Simulation summary

Al4Nb3O13F [P3, no. 143] by r2SCAN meta-GGA -> heat of formation -3.13 eV atom⁻¹
WBe2C2 [P-3m1] by r2SCAN meta-GGA -> heat of formation -0.06 eV atom⁻¹
TiNb2Mn4Zn [P4/mmm, no. 123] by r2SCAN meta-GGA -> density 7.16 g/cc, E_coh per atom 4.03 eV atom⁻¹, electronic DOS g(E_F) 0.502 per eV per atom
Ta3CoB4 [Pnma, no. 62] by r2SCAN meta-GGA -> mean atomic volume 10.5 Å³/atom
BiS2 [Cmc21] by HSE06 hybrid DFT -> theoretical band gap E_g 1.52 eV; vs experimental value: BiS2 (C2/m): optical gap = 1.1 eV (at an unstated temperature, by UV-Vis-NIR spectroscopy)
Co2Sn3Te3 [R-3, no. 148] by r2SCAN meta-GGA -> heat of formation -0.21 eV atom⁻¹
AgHg2GaTe4 [I-42m, no. 121] by r2SCAN+rVV10 -> mean atomic volume 32.4 Å³/atom
CsRbPa2Te6 [Fm-3m] by r2SCAN meta-GGA -> mean atomic volume 41.8 Å³/atom
Y5Ni2 [C2/c, no. 15] by r2SCAN meta-GGA -> mean atomic volume 25.7 Å³/atom
AlHfVO6 [Pc, no. 7] by r2SCAN meta-GGA -> magnetization M 0.00 μB/atom
Sr2MgAlN3 [P21, no. 4] by r2SCAN meta-GGA -> heat of formation -1.07 eV atom⁻¹
Sr3YScAs4 [P21/m, no. 11] by r2SCAN meta-GGA -> magnetization M 0.00 μB/atom
Sr3RuO5 [C2/c, no. 15] by HSE06 hybrid DFT -> largest site-resolved magnetic moment 1.21 Bohr magnetons, saturation magnetic polarisation J_s 0.00 T
Ti2NiB3 [P-3m1, no. 164] by r2SCAN meta-GGA -> mean atomic volume 9.8 Å³/atom
Ti5Mn2In3 [P4/mmm] by r2SCAN meta-GGA -> density 6.69 g/cc, energy relative to competing phases 13 meV atom⁻¹, E_coh per atom 3.91 eV atom⁻¹, electronic DOS g(E_F) 0.55 per eV per atom
CBi2 [P-3, no. 147] by r2SCAN+rVV10 -> density 8.74 g/cc, energy relative to competing phases 66 meV atom⁻¹, E_coh per atom 4.20 eV atom⁻¹, electronic DOS g(E_F) 0.42 per eV per atom